{"compound": "cubic Ir7Sn intermetallic", "space_group": "Fm-3m", "system": "on the lattice of Pt7Sn", "method": "PET-OMat-S (machine-learned potential)", "bulk modulus B0 [GPa]": 212}
{"compound": "orthorhombic KU2S6 (potassium uranium sulfide)", "space_group": "Immm", "method": "PBEsol", "cell volume per atom [Å³ per atom]": 22.2}
{"compound": "monoclinic TiCoNi4Al8 intermetallic", "space_group": "P2/m", "method": "MACE-MPA-0 (machine-learned potential)", "lowest optical phonon frequency at Γ (imaginary shown as negative) [cm^-1]": 102.0}
{"compound": "tetragonal LuNiGa5 intermetallic", "space_group": "P4/mmm", "method": "r2SCAN", "cell volume per atom [Å³ per atom]": 16.6}
{"compound": "zinc-blende SiGe", "system": "-3.6% uniaxial strain along [001], other dimensions held", "method": "r2SCAN", "energy relative to the unstrained structure [meV atom⁻¹]": 13.19, "applied uniaxial stress (σ > 0 for tension) [GPa]": -5.578}
{"compound": "MnFe8Pt", "space_group": "Cmmm", "method": "PET-OMat-S (machine-learned potential)", "ΔHf [eV/atom]": -0.02}
{"compound": "AgCuHgSnSe4", "space_group": "Aem2", "method": "r2SCAN", "mean density of states in a window of roughly ±0.4 eV centred on EF [states/eV per atom]": 0.225, "ΔE vs. I-4 order [meV atom⁻¹]": 52.92}
{"compound": "orthorhombic Pd8In2SnPbSb4", "space_group": "Cmmm", "method": "SevenNet-l3i5 (machine-learned potential)", "ΔHf [eV/atom]": -0.30}
{"compound": "β-MoNi4", "system": "+1.5% uniaxial strain along [110], other dimensions held", "method": "SCAN+rVV10", "mean density of states in a window of roughly ±0.2 eV centred on EF [states/eV per atom]": 0.982}
{"compound": "CdSr4O5", "space_group": "C2/m", "method": "r2SCAN", "mean distance between the cadmium site and the 6 closest atoms [angstrom]": 2.487}
{"compound": "rhombohedral TaNb6Co6 intermetallic", "space_group": "R-3m", "system": "+0.75% biaxial strain in the (10-10) plane", "method": "r2SCAN", "mean density of states in a window of roughly ±0.4 eV centred on EF [states/eV per atom]": 1.021, "energy relative to the unstrained structure [meV atom⁻¹]": 2.007, "average in-plane stress (σxx + σyy)/2 (tensile > 0) [GPa]": 3.180}
{"compound": "Mg2Co2Ga3", "space_group": "C2/m", "method": "PBEsol", "cell volume per atom [Å³ per atom]": 15.2}
{"compound": "rhombohedral SrRuCuZn intermetallic", "space_group": "R3m", "method": "LDA", "remark": "doubtful", "mean magnitude of the group velocity on the Fermi surface [10⁵ m/s]": 4.182}
{"compound": "Sc2In3YSb6", "space_group": "P3m1", "method": "HSE06", "remark": "doubtful: it includes the strain energy of another functional's geometry", "ΔHf [eV/atom]": -0.50}
{"compound": "Hg7O3Cl2", "space_group": "Pbcm", "method": "PBEsol", "computed Eg^dir [eV]": 0.951}
{"compound": "rock-salt VN", "space_group": "Fm-3m", "system": "at 16 GPa", "method": "r²SCAN-L", "cell volume per atom [Å³ per atom]": 8.3, "measured": "VN (Fm-3m) at ambient pressure: volume = 8.77 Å³/atom (diffraction)"}
{"compound": "triclinic LaNa2BiS4 (lanthanum sodium bismuth sulfide)", "space_group": "P-1", "method": "r2SCAN", "lattice parameter a [angstrom]": 8.198, "cell length b [angstrom]": 8.257, "c-axis lattice parameter [angstrom]": 9.177, "calculated density [g/cm³]": 4.404, "mean nearest-neighbour distance [angstrom]": 2.860, "shortest Na–X distance (X in the first shell) [angstrom]": 2.900}
{"compound": "Zr3PtS6Se2", "space_group": "P3m1", "system": "-4.5% biaxial strain in the (0001) plane, other dimensions held", "method": "r²SCAN+D3(BJ)", "energy relative to the unstrained structure [meV atom⁻¹]": 56.48, "average in-plane stress (σxx + σyy)/2 (tensile > 0) [GPa]": -9.539}
{"compound": "orthorhombic MgV2O5 (magnesium vanadium oxide)", "space_group": "Cmcm", "method": "r2SCAN", "remark": "doubtful", "harmonic mean of the directional hole effective masses [m_e]": 5.492}
{"compound": "tetragonal Ti2Co4GaAl intermetallic", "space_group": "P4/mmm", "method": "MACE-MPA-0 (machine-learned potential)", "bulk modulus B0 [GPa]": 174}
{"compound": "orthorhombic SnSi2O6", "space_group": "C222", "system": "C222 order with 33% unlike pairs", "method": "PBEsol", "ΔHf [eV/atom]": -2.33}
{"compound": "trigonal InGa5AsBi5", "space_group": "P3m1", "method": "HSE06", "mean density of states in a window of roughly ±0.4 eV centred on EF [states/eV per atom]": 0.046}
{"compound": "hexagonal SnMg2F6 (tin magnesium fluoride)", "space_group": "P-62m", "method": "PET-OMat-S (machine-learned potential)", "cell volume per atom [Å³ per atom]": 14.2}
{"compound": "orthorhombic ZrGe (zirconium germanide)", "space_group": "Pnma", "system": "at 4 GPa", "method": "r2SCAN", "maximum first-shell bond length around germanium [angstrom]": 3.016, "relative volume change [%]": -2.810}